Relaxed structures from a DFT study of Mg on Dy's site in Dy2O3 (Ia-3)

They can include metastable forms and reference structures, such as a clean host or a free molecule. Learned potentials proposed many of the starting structures, and made any amorphous part.

A periodic cell (Dy31MgO48, net moment 1 μB), relaxed in HSE06 with forces of up to 0.12 eV/Å left:
80
Lattice="0 0 -10.5989 0 10.5989 0 10.5989 0 0" pbc="T T T"
Dy 7.879 2.339 -10.594
Dy 5.282 5.319 -10.594
Mg 0.092 10.484 -10.595
Dy 5.28 10.595 -10.594
O 1.493 6.678 -9.569
O 9.141 9.22 -9.593
O 3.817 1.378 -9.541
O 6.787 3.948 -9.537
O 9.618 1.436 -9.404
O 1.044 3.812 -9.244
O 6.35 6.812 -9.229
O 4.245 9.111 -9.231
O 6.678 1.06 -9.104
O 3.924 4.257 -9.095
O 9.233 6.339 -9.114
O 1.351 9.6 -9.138
Dy 5.289 2.66 -8.272
Dy 0.008 7.987 -8.331
Dy 2.963 0.004 -7.97
Dy 2.304 5.316 -7.958
Dy 8.297 10.537 -8.02
Dy 7.616 5.321 -7.945
Dy 0.036 2.661 -7.643
Dy 5.29 7.957 -7.615
O 1.368 1.06 -6.791
O 9.241 4.246 -6.813
O 3.924 6.35 -6.799
O 6.677 9.56 -6.812
O 4.248 1.506 -6.657
O 6.356 3.81 -6.667
O 1.041 6.8 -6.675
O 9.552 9.098 -6.673
O 9.099 1.374 -6.472
O 1.479 3.912 -6.368
O 6.793 6.685 -6.339
O 3.795 9.237 -6.349
Dy 5.292 0.006 -5.302
Dy 10.589 0.011 -5.318
Dy 2.639 2.303 -5.282
Dy 7.966 2.974 -5.317
Dy 5.298 5.303 -5.302
Dy 10.594 5.302 -5.295
Dy 2.635 7.619 -5.299
Dy 7.951 8.297 -5.305
O 3.794 3.933 -4.259
O 9.093 6.677 -4.259
O 1.472 9.239 -4.269
O 6.824 1.357 -4.248
O 1.011 1.498 -3.913
O 9.561 3.774 -3.921
O 4.25 6.802 -3.932
O 6.36 9.12 -3.904
O 3.92 1.044 -3.796
O 6.673 4.242 -3.82
O 1.364 6.353 -3.794
O 9.225 9.601 -3.785
Dy 5.297 2.65 -3
Dy 10.596 7.974 -2.971
Dy 8.289 5.285 -2.66
Dy 2.264 0.007 -2.61
Dy 2.982 5.301 -2.649
Dy 7.598 10.566 -2.625
Dy 5.28 7.943 -2.3
Dy 0.016 2.614 -2.237
O 1.364 4.234 -1.509
O 6.662 6.336 -1.508
O 3.918 9.566 -1.497
O 6.367 1.499 -1.384
O 4.258 3.796 -1.371
O 9.547 6.776 -1.386
O 0.999 9.128 -1.357
O 9.299 0.931 -1.241
O 1.485 1.349 -1.009
O 9.09 3.901 -1.049
O 3.782 6.678 -1.045
O 6.772 9.223 -1.039
Dy 2.642 2.961 -0.005
Dy 10.595 5.307 -0.009
Dy 7.971 7.623 -0.005
Dy 2.603 8.331 -0.013

A periodic cell (Dy31MgO48, net moment 1 μB), relaxed in HSE06 with forces of up to 0.13 eV/Å left:
80
Lattice="0 0 -10.5989 0 10.5989 0 10.5989 0 0" pbc="T T T"
Dy 7.992 2.264 -10.589
Dy 2.619 2.975 -10.594
Dy 0 5.293 -10.593
O 3.825 1.377 -9.564
O 6.814 3.921 -9.559
O 1.508 6.695 -9.553
O 9.122 9.259 -9.606
O 1.308 9.669 -9.357
O 9.602 1.472 -9.25
O 1.046 3.825 -9.215
O 6.338 6.803 -9.232
O 4.232 9.1 -9.217
O 6.679 1.032 -9.104
O 3.937 4.262 -9.095
O 9.23 6.368 -9.091
Dy 10.584 7.988 -8.374
Dy 5.316 2.654 -8.302
Dy 3.002 0.034 -7.981
Dy 7.61 5.299 -7.953
Dy 8.338 10.591 -7.996
Dy 2.307 5.312 -7.941
Dy -0.001 2.626 -7.63
Dy 5.3 7.949 -7.601
O 1.372 0.998 -6.817
O 9.23 4.248 -6.811
O 3.925 6.355 -6.784
O 6.677 9.557 -6.808
O 4.24 1.483 -6.694
O 6.345 3.796 -6.671
O 1.036 6.828 -6.681
O 9.587 9.101 -6.692
O 3.77 9.242 -6.356
O 9.12 1.36 -6.337
O 1.503 3.92 -6.34
O 6.802 6.665 -6.34
Dy 2.645 2.297 -5.295
Dy 7.96 2.981 -5.303
Dy 0 5.299 -5.307
Dy 5.296 5.293 -5.3
Dy 2.632 7.622 -5.283
Dy 7.959 8.297 -5.321
Dy 0.007 10.59 -5.284
Dy 5.302 10.592 -5.298
O 6.801 1.363 -4.253
O 3.8 3.913 -4.263
O 9.113 6.686 -4.235
O 1.499 9.228 -4.136
O 1.042 1.501 -3.923
O 9.554 3.799 -3.928
O 4.242 6.788 -3.935
O 6.35 9.089 -3.945
O 3.916 1.038 -3.785
O 6.672 4.25 -3.801
O 1.354 6.353 -3.787
O 9.229 9.541 -3.811
Dy 5.304 2.641 -2.99
Dy 10.564 7.941 -2.957
Dy 2.979 5.279 -2.657
Dy 2.288 0.058 -2.572
Dy 8.295 5.284 -2.643
Dy 7.631 10.595 -2.632
Dy 10.583 2.612 -2.268
Dy 5.306 7.941 -2.329
O 9.243 0.993 -1.461
O 1.362 4.257 -1.491
O 6.673 6.344 -1.509
O 3.919 9.542 -1.502
O 6.35 1.49 -1.372
O 4.243 3.783 -1.373
O 9.551 6.786 -1.358
O 0.983 9.158 -1.189
O 3.806 6.652 -1.064
O 6.779 9.221 -1.061
O 1.439 1.375 -0.995
O 9.1 3.92 -1.031
Dy 5.315 0.002 -0.009
Mg 10.508 0.115 -0.009
Dy 5.314 5.281 -0.011
Dy 7.957 7.641 0.001
Dy 2.711 8.267 -0.009

A periodic cell (Dy31MgO48, charge +2, net moment 1 μB), relaxed in HSE06 with forces of up to 0.36 eV/Å left:
80
Lattice="0 0 -10.5989 0 10.5989 0 10.5989 0 0" pbc="T T T"
Dy 2.863 8.175 -10.558
Mg 10.175 0.191 -10.522
Dy 2.678 3.008 -10.55
O 3.813 1.365 -9.576
O 6.805 3.931 -9.554
O 1.497 6.725 -9.57
O 9.113 9.291 -9.592
O 1.301 9.712 -9.544
O 9.519 1.524 -9.237
O 1.051 3.834 -9.223
O 6.337 6.81 -9.244
O 4.246 9.095 -9.197
O 6.655 1.038 -9.111
O 3.924 4.263 -9.118
O 9.236 6.368 -9.11
Dy 10.55 7.953 -8.37
Dy 5.316 2.662 -8.301
Dy 8.296 0.015 -7.957
Dy 7.613 5.296 -7.955
Dy 3.042 0.056 -7.949
Dy 2.299 5.321 -7.946
Dy 10.597 2.627 -7.64
Dy 5.305 7.927 -7.588
O 1.37 0.968 -6.843
O 9.232 4.235 -6.825
O 3.915 6.35 -6.784
O 6.671 9.551 -6.813
O 4.241 1.476 -6.707
O 6.345 3.79 -6.681
O 1.028 6.831 -6.691
O 9.592 9.101 -6.702
O 1.507 3.913 -6.364
O 9.138 1.349 -6.318
O 6.805 6.66 -6.349
O 3.763 9.24 -6.341
Dy 2.649 2.313 -5.322
Dy 7.952 2.974 -5.321
Dy 0.009 5.268 -5.347
Dy 5.3 5.285 -5.311
Dy 2.645 7.607 -5.281
Dy 7.944 8.296 -5.343
Dy 0.009 10.583 -5.29
Dy 5.318 10.588 -5.312
O 6.801 1.36 -4.267
O 3.812 3.896 -4.273
O 9.114 6.668 -4.275
O 6.347 9.085 -3.961
O 1.509 9.192 -4.021
O 1.077 1.491 -3.919
O 9.554 3.785 -3.941
O 4.234 6.759 -3.939
O 3.934 1.038 -3.805
O 6.686 4.257 -3.809
O 1.346 6.304 -3.804
O 9.23 9.525 -3.82
Dy 10.502 7.848 -3.08
Dy 5.329 2.654 -3.005
Dy 2.401 0.067 -2.67
Dy 2.982 5.237 -2.678
Dy 8.286 5.283 -2.661
Dy 7.615 10.586 -2.656
Dy 5.323 7.917 -2.363
Dy 10.523 2.62 -2.335
O 9.216 1.009 -1.468
O 1.367 4.132 -1.503
O 6.703 6.347 -1.511
O 3.897 9.481 -1.508
O 6.334 1.48 -1.384
O 4.258 3.771 -1.377
O 9.624 6.851 -1.361
O 9.089 3.944 -1.056
O 3.828 6.611 -1.083
O 6.775 9.22 -1.072
O 1.449 1.292 -0.981
O 1.133 9.626 -0.396
Dy 5.327 0.004 -0.017
Dy 7.927 2.317 -0.007
Dy 0.002 5.275 -0.008
Dy 5.342 5.27 -0.029
Dy 7.947 7.647 -0.012

A periodic cell (Dy31MgO48, charge +3), relaxed in DD-RSH-CAM with forces of up to 0.13 eV/Å left:
80
Lattice="0 0 -10.5989 0 10.5989 0 10.5989 0 0" pbc="T T T"
Dy 7.972 2.282 -10.593
Dy 2.627 2.961 -10.583
Dy 5.267 0.079 -10.528
O 8.351 9.576 -10.21
O 0.789 9.381 -10.124
O 3.819 1.379 -9.509
O 6.831 3.938 -9.548
O 1.567 6.663 -9.511
O 9.611 1.382 -9.27
O 1.05 3.799 -9.213
O 6.305 6.767 -9.219
O 4.136 9.113 -9.164
O 6.641 1.107 -9.057
O 3.938 4.252 -9.106
O 9.249 6.431 -9.063
Dy 5.321 2.702 -8.259
Dy 0.066 7.835 -8.306
Dy 8.245 0.058 -7.95
Dy 2.35 5.251 -7.916
Dy 7.607 5.29 -7.908
Dy 3.121 0.09 -7.832
Dy 0.013 2.603 -7.637
Dy 5.295 7.928 -7.57
O 1.385 0.943 -6.852
O 9.568 9.114 -6.856
O 9.243 4.228 -6.828
O 3.92 6.349 -6.755
O 6.666 9.559 -6.761
O 6.365 3.815 -6.655
O 1.044 6.817 -6.69
O 4.292 1.476 -6.633
O 9.11 1.341 -6.348
O 1.499 3.883 -6.34
O 6.793 6.676 -6.319
O 3.803 9.231 -6.279
Dy 2.66 2.305 -5.272
Dy 7.967 2.978 -5.3
Dy 0.004 5.268 -5.315
Dy 5.303 5.271 -5.292
Dy 2.633 7.605 -5.259
Dy 7.973 8.296 -5.326
Dy 0.032 10.579 -5.298
Dy 5.331 10.575 -5.218
O 3.812 3.895 -4.253
O 6.836 1.36 -4.229
O 9.138 6.69 -4.247
O 1.502 9.199 -4.06
O 1.067 1.469 -3.94
O 9.555 3.814 -3.943
O 4.231 6.77 -3.927
O 3.93 1.034 -3.752
O 6.677 4.247 -3.789
O 1.352 6.33 -3.795
O 6.424 9.097 -3.81
O 9.259 9.533 -3.848
Dy 5.323 2.64 -2.969
Dy 10.544 7.894 -2.971
Dy 7.716 0.06 -2.659
Dy 2.966 5.23 -2.667
Dy 8.301 5.271 -2.673
Dy 2.344 0.061 -2.592
Dy 5.243 7.851 -2.413
Dy 0.014 2.666 -2.338
O 9.27 1.109 -1.53
O 1.376 4.244 -1.475
O 6.667 6.404 -1.518
O 4.012 9.496 -1.469
O 6.348 1.44 -1.357
O 4.242 3.756 -1.364
O 9.575 6.747 -1.352
O 3.814 6.609 -1.086
O 1.448 1.356 -1.017
O 9.105 3.936 -1.03
O 0.943 9.118 -0.96
O 7.247 9.479 -0.563
Mg 10.489 0.43 -0.169
Dy 0.036 5.248 -0.004
Dy 5.298 5.231 -0.005
Dy 7.935 7.411 -0.002
Dy 2.8 8.166 -0.006
